First-principles data

Crystal & Space group & System & Method & Remark & Theoretical smallest direct gap [eV] & experiment \\
\hline
Ga2SeS & P-6m2 & -0.8% uniaxial strain along [1-100] & HSE06@PBE & - & 1.840 & - \\
NaLaTi$_2$O$_6$ & P4/mmm & - & r²SCAN0 & - & 4.742 & - \\
ordered W$_{0.75}$Mo$_{0.25}$S$_{0.25}$Se$_{1.75}$ & P3m1 & (0001) biaxial strain, ε = +1% & rev-vdW-DF2 & - & 1.057 & - \\
rock salt ScN & Fm$\bar{3}$m & - & optB88-vdW & doubtful: the gap is so narrow that the bands may be crossed or inverted & 0.941 & smallest direct gap 2.1 eV (rock-salt) \\
anatase-type ZrO$_2$ & - & - & revTPSS & - & 4.224 & ZrO2 (monoclinic, P21/c): smallest direct gap 5.3 eV (electron energy loss spectroscopy) \\
SrAl$_2$ZrO$_6$ & R32 & - & TPSS & - & 3.658 & - \\
CaCu$_2$O$_2$ & I4$_1$/amd & - & WC & - & 1.485 & - \\
In3AlPAs3 & R3m & +1.5% biaxial strain in the (0001) plane, other dimensions held & PBE+D3(BJ) & - & 0.309 & - \\
NaSH & P2$_1$/m & - & PBEsol+D3(BJ) & - & 3.347 & - \\
ordered PbTi$_{0.5}$Hf$_{0.5}$O$_3$ & P4/mmm & at a pressure of 8 GPa & GLLB-SC & - & 3.185 & - \\
Na4Mg2SeS3 & Fmm2 & +4.5% uniaxial strain along [010], other dimensions held & PBE0@PBE & - & 4.128 & - \\
In7AlP6As2 & Pm & - & HSE06@PBE & - & 1.499 & - \\
SnSb$_2$Te$_4$ & - & 2D slab & HSE06 & - & 1.027 & - \\
Li$_3$SbO$_4$ & I4/mmm & ε$_{biax}$ = +2.4% in the (001) plane, all other strains zero & HSEsol & - & 3.670 & - \\
Li$_2$O & Fm$\bar{3}$m & at a pressure of 16 GPa & GLLB-SC & - & 10.31 & - \\
Ta$_2$O$_5$ & Cmmm & initially P2/m & PBE0@PBE & - & 5.189 & Ta2O5 (Amm2): band gap 4.0 eV (powder, diffuse reflectance) \\
ordered Mg$_{0.5}$Cd$_{0.25}$Zn$_{0.25}$S & Pm & (010) biaxial strain, ε = +2.25% & HSE06@PBE & - & 2.921 & - \\
Sc$_4$Y$_3$N$_7$ & C2/m & - & r²SCAN+D3(BJ) & - & 0.992 & - \\
β-quartz SiO$_2$ & - & (0001) biaxial strain, ε = -2% & WC & - & 5.879 & unstrained SiO2 (P42/mnm): optical gap 8.75 eV (single crystal, 290 K, optical absorption threshold) \\
Rb2ScAgCl6 & P4/mmm & +3% uniaxial strain along [110] & HSE06 & - & 3.748 & - \\
3R-MoS2 & R3m & at 0.5 GPa & PBE0@PBE & - & 2.951 & - \\
ordered RuGe$_{0.25}$Si$_{0.75}$ & R3 & - & PBE & - & 0.296 & - \\
thortveitite-type Cd$_2$V$_2$O$_7$ & - & ε$_{biax}$ = -3.6% in the (001) plane, all other strains zero & HSE06 & - & 3.996 & - \\
Al$_6$PAs$_3$Sb$_2$ & Cm & at a pressure of 8 GPa & HSE06@PBE & - & 1.530 & - \\